DFT results

crystal	symmetry	case	method	remark	result	experiment
Sr₆CN₂Te	P4/mmm, no. 123	at p = 6 GPa	GGA-PBE	doubtful: the gap is so narrow that the bands may be crossed or inverted	theoretical E_g 0.1 eV	-
Ca4Ag2PbBi	R-3m	-	LDA	-	theoretical E_g 0.0 eV	-
niobium phosphide	P-6m2, no. 187	-	PET-MAD-S 1.6 (machine-learned potential)	-	VRH shear modulus G 112.7 GPa; Hill Young's modulus E_H 276.7 GPa; C11 262.8 GPa; C12 96.05 GPa; C13 119.6 GPa; C33 345.3 GPa	-
Hf₃NbTi₂C₆	C2/m, no. 12	-	PET-MAD-S 1.6 (machine-learned potential)	without LO-TO splitting	highest-frequency Γ mode without LO–TO splitting 702 cm-1	-
K2ClBr	R-3m	-	HSE06@PBE	-	theoretical E_g 5.7 eV	-
PbSi₄C₅	R3m, no. 160	-1.2% equibiaxial strain in (0001)	GGA-PBE	-	(0001) out-of-plane strain 0.308 %	-
ordered InAs₀.₅Sb₀.₅	P-4m2, no. 115	-2.25% equibiaxial strain in (100), other strain components zero	GGA-PBE	-	theoretical E_g 0.0 eV	InAs0.5Sb0.5 (alloy, zinc blende, F-43m): band gap = 0.11 eV (film, 5 K, magneto-infrared transmission)
ordered In₀.₅Ga₀.₅P	P3m1, no. 156	-	GGA-PBEsol	without LO-TO splitting	highest-frequency Γ mode without LO–TO splitting 365 cm-1	In0.5Ga0.5P (alloy, F-43m): highest zone-centre phonon = 372 cm⁻¹ (infrared transmission)
antifluorite Li2Te	Fm-3m	-	RPBE+D3	-	frequency of the lowest Γ-point optical mode (negative values denote imaginary frequencies) 254.4 cm-1; mean high-frequency relative permittivity 4.969; static refractive index n(0) averaged over directions 2.229; n_e − n_o 0.000	-
MgPb2TeO6	Fm-3m	+0.5% biaxial strain in the (001) plane	GGA-PBE	-	theoretical E_g 2.2 eV	-
BeMg₃Hg₃Se₇	R3m, no. 160	-	PBEsol+D3(BJ)	-	theoretical E_g 0.3 eV	-
ordered Sc₀.₅Ga₀.₅N	P3m1, no. 156	+3% equibiaxial strain in (11-20)	LDA	-	mean atomic volume 13 Å³/atom	-
rhombohedral double perovskite Ba₂BiSbO₆	-	-	GGA-PBE	-	mean atomic volume 16 Å³/atom	volume = 15.66 Å³/atom (diffraction)
Ba₂CoCuO₆	P-3m1, no. 164	[0001] axis strained uniaxially by -3%	CHGNet 0.3.0 (machine-learned potential)	-	ΔE vs. the undeformed cell 3.969 meV atom⁻¹; uniaxial normal stress (compression negative) -3.129 GPa	-
Sr3HfTi2O9	Cmmm	+1% biaxial strain in the (001) plane	GGA-PBEsol	-	theoretical E_g 2.1 eV	-
MgVAsO6	Cm	-	r²SCAN	-	minimum distance from As to its nearest neighbors 1.651 Å; d_max from As to its first coordination shell 1.867 Å	-